First-principles data

Experiment gives SiO2 (phase not stated) a formation enthalpy of -910.9 kJ/mol, or -3.147 eV/atom (298 K). When silica (I-4) is calculated with PBE+D3 (remark: doubtful: it includes the strain energy of another functional's geometry), the E_f is -2.61 eV per atom. We ran MACE-MPA-0 (machine-learned potential) on VTiGe2Si2 (F222) and found that its volume is 14.3 Å³/atom. When Sn3S2Se4 (Cm) is calculated with PBE+rVV10L, the CBM effective mass is 0.34 mₑ. We ran DFT (PBE) on a (1 1 0)-oriented surface of Co2RhRu (P4/mmm) (3.7 Å thick film) and found that its computed energy band gap is 0.00 eV. We ran DFT (PBEsol) on a (1 1 0)-oriented surface of zincblende copper(I) chloride (F-43m) (9.4 Å thick film) and found that its surface formation energy is 0.02 J/m². We ran DFT-LDA on oxygen substituting for nitrogen in a sheet of titanium nitride iodide (sublattice concentration 1/8) (remark: doubtful) and found that its work function φ is 4.96 eV. When zinc substituting for gallium in CuAu-I-type Ga2AsSb (sublattice concentration 1/16) is calculated with DFT (PBEsol), the computed energy of the lowest unoccupied state relative to the highest occupied state is 0.000 eV. We ran PET-OMat-S (machine-learned potential) on Cs2Mg2Br3I3 (P-6m2) and found that its bulk modulus K is 10 GPa. We ran DFT (PBE) on AgCu5Sn2 (Pmm2) and found that its E_f is 0.03 eV per atom. When an atomically thin sheet of GeBi2Te4 (R3m) (1 ML) is calculated with rev-vdW-DF2 (remark: doubtful), the E_vac − E_CBM is 5.04 eV. As measured, MoSe2 (R3m) has an optical gap of 1.54 eV (nanostructure, 1 layer, photoluminescence). We ran HSE06@PBE on an atomically thin sheet of 3R-molybdenum diselenide (1 ML) (remark: doubtful: the step to a band edge, which was taken from another method's bands, may not hold here) and found that its computed energy band gap is 2.11 eV. Experimentally, OsZr (Pm-3m) has a band gap of 0 eV (a metal, no gap). We ran WC on B2 OsZr and found that its computed energy band gap is 0.00 eV. When a (11-20)-oriented surface of NbGeCSi (P3m1) (3.7 Å thick film) is calculated with DFT (PBE) (remark: doubtful), the density of states within about 0.2 eV of the Fermi energy is 0.655 states/eV per atom. When a (11-20)-oriented surface of SnSi3 (P3m1) (hydrogen-terminated film, 4.0 Å thick) is calculated with LAK, the ionisation energy is 5.71 eV. When ReMoWNbS8 (Pmm2) is calculated with r2SCAN+rVV10, the density ρ is 6.237 g/cm^3, the mean nearest-neighbour distance is 2.403 Å, the length of lattice vector a is 3.239 Å, the b-axis lattice constant is 12.03 Å, the c is 5.570 Å and the average distance between W and its 6 nearest neighbours is 2.412 Å. When a (0 1 0)-oriented surface of TiZrHfN3 (Imm2) (6.7 Å thick film) is calculated with DFT (PBE), the density of states within about 0.2 eV of the Fermi energy is 0.341 states/eV per atom.